First-principles data

r2SCAN predicts that Mn2Pt3S6 in R-3m has a shear modulus of 16 GPa and a Young's modulus of 42 GPa.
r2SCAN gives Co2TiIn in Fm-3m a shear modulus of 90 GPa and a Young's modulus of 225 GPa.
r2SCAN predicts that BiFe3 in P63/mmc has a shear modulus of 32 GPa and a Young's modulus of 84 GPa.
r2SCAN predicts that Co4Rh4IrBe3 in P4/mmm has a shear modulus of 103 GPa and a Young's modulus of 269 GPa.
r2SCAN predicts that coesite (O2Si) in C2/c has a shear modulus of 62 GPa and a Young's modulus of 156 GPa. Measurements on it find a shear modulus of 60.2 GPa (polycrystal) and a Young's modulus of 157.06 GPa (coesite, 298 K, isotropic aggregate average from single-crystal elastic constants).
r2SCAN gives NNb3 in Pnma a shear modulus of 99 GPa and a Young's modulus of 256 GPa.
r2SCAN gives Br6Mn3Se3Y2 in R3c a shear modulus of 6 GPa and a Young's modulus of 16 GPa.
PBEsol gives B4Ni5Pd30 in I4/m a shear modulus of 57 GPa and a Young's modulus of 156 GPa.
r2SCAN gives Co2Ni in Cmcm a shear modulus of 104 GPa and a Young's modulus of 270 GPa.
r2SCAN predicts that B6P in Pmna has a shear modulus of 146 GPa and a Young's modulus of 342 GPa. As measured, B6P (R-3m) has a Young's modulus of 454 GPa (polycrystal, nanoindentation). As measured, B6P (R-3m) has a shear modulus of 205 GPa (polycrystal, derived from nanoindentation modulus and X-ray bulk modulus).
r2SCAN predicts that cubic perovskite BaMoO3 in Pm-3m has a shear modulus of 96 GPa and a Young's modulus of 245 GPa. In experiments on it, the shear modulus is 94 GPa (cubic perovskite).
r2SCAN predicts that CoNiSe4 in Pca21 has a shear modulus of 53 GPa and a Young's modulus of 131 GPa.